DFT results

K2TeI6 (R-3, No. 148) by optB88-vdW (remark: without LO-TO splitting) -> highest zone-center phonon frequency 153 cm⁻¹
Yb2PdAuSb2 (P-4m2, No. 115) by r2SCAN meta-GGA -> volume 24 Å³ per atom
MgZn3SeTe3 (P3m1, No. 156) by r2SCAN meta-GGA -> hole mass (harmonic mean over directions) 0.309 m_e
MnPt2Al (Cmmm, No. 65), ε_biax = +1% in the (010) plane by r2SCAN meta-GGA (remark: not the ground state) -> mean in-plane stress, positive in tension 2.124 GPa
Pb3GeTeSSe2 (C2/m, No. 12), with the lattice vectors of Pb3SnTeSSe2 by r2SCAN meta-GGA (remark: doubtful) -> hole mass (harmonic mean over directions) 0.156 m_e
Pd4Te3SeI8 (Cm) by SOGGA11-X -> computed smallest direct gap 2.011 eV
AgZnGaSe3 (Cm, No. 8) by HSE06 hybrid DFT -> lattice constant a 13.62 Å, lattice constant b 4.028 Å, lattice constant c 5.951 Å, density 5.423 g/cm³, mean distance to the nearest neighbour 2.451 Å, β of the conventional cell 115.8 °
MnRh4CuGa2 (P4/mmm) by rMS-RPBEl (remark: doubtful: it includes the strain energy of another functional's geometry) -> formation energy -0.5 eV per atom
Au12Pb3Sb (Fmm2, No. 42) by SevenNet-l3i5 (machine-learned potential) -> formation energy 0.0 eV per atom
Ni2Pd5 (C2/m, No. 12) by EAM (force field) -> bulk modulus 180 GPa
MgCuSn2Sb4 (I-4) by r2SCAN meta-GGA -> density of states within about 0.4 eV of the Fermi level 0.335 states/eV per atom
Ta3Nb2Al6 (Cmmm) by PET-OMAD-S (machine-learned potential) -> volume 16 Å³ per atom
CaMg5Se6 (C2/m, No. 12), ε_biax = -0.8% in the (100) plane by WC -> mean electron effective mass 0.34 electron masses
TaAg2Cu (P4/mmm) by PET-OMat-S (machine-learned potential) -> volume 16 Å³ per atom
MoCo3 (P-6m2) by RPA@PBEsol (remark: doubtful: it includes the strain energy of another functional's geometry) -> formation energy 0.2 eV per atom [experiment: MoCo3 (P63/mmc): formation enthalpy = -21.2 kJ/mol (298 K, solid-electrolyte emf data)]
Cd6MgZnS6Se2 (Fmm2, No. 42), ε_biax = +2.4% in the (010) plane by r2SCAN meta-GGA -> computed smallest direct gap 1.363 eV
Xe (Im-3m) by r2SCAN+D3(BJ) -> median energy of the optical transitions 10.70 eV
SiSe2 (P-3m1, No. 164), -3% strain along the [11-20] axis, no transverse cell relaxation by rev-vdW-DF2 (remark: doubtful: the gap is so narrow that the bands may be crossed or inverted) -> computed smallest direct gap 1.045 eV
PbMgSn2SeS3 (Cm, No. 8) by PET-OMat-S (machine-learned potential) -> volume 25 Å³ per atom
C10H8BrN3O2 (P21/m) by HSE06+D3(BJ) -> computed band gap 3.3 eV
Sr3NbN3 (Cmcm) by DFT (PBEsol) (remark: doubtful) -> static dielectric constant 20
Zn7S5SeTe (R3m, No. 160), uniaxial strain ∥ [0001]: +0.5% by DFT (PBEsol) -> volume 21 Å³ per atom
CsNaZnS2 (C2/c), -3% uniaxial strain along [100] by HSE06 hybrid DFT -> volume 27 Å³ per atom
Sr2Ta2O7 (Cmc2_1, No. 36), under biaxial strain of +3% in the (001) plane, other dimensions fixed by r2SCAN meta-GGA -> computed smallest direct gap 3.291 eV [experiment: unstrained Sr2Ta2O7 (Cmcm): band gap = 4.6 eV]
WPdNi6 (P4/mmm, No. 123) by PET-OMat-S (machine-learned potential) -> formation energy 0.0 eV per atom
CoNi5 (C2/m, No. 12), under biaxial strain of +2% in the (001) plane, other dimensions fixed by DFT (PBEsol) -> computed band gap 0.0 eV
urea phase IV (CH4N2O) by HSE12s+SOC -> computed smallest direct gap 7.123 eV, hole mass (harmonic mean over directions) 2.875 m_e
HfPd8 (I4/mmm, No. 139) by HSE06 hybrid DFT (remark: doubtful: it includes the strain energy of another functional's geometry) -> formation energy -0.6 eV per atom
Mn3Co5 (Pmm2, No. 25), ε_biax = +3% in the (001) plane by DFT (PBEsol) -> computed band gap 0.0 eV
TaSn2PtTe8 (P3m1) by r2SCAN+rVV10 -> density of states within about 0.4 eV of the Fermi level 0.493 states/eV per atom
InHf5N4 (C2/m, No. 12) by DFT (PBEsol) -> density of states within about 0.2 eV of the Fermi level 0.576 states/eV per atom
TiSe2 (Pa-3, No. 205) by rev-vdW-DF2 -> bulk modulus 90 GPa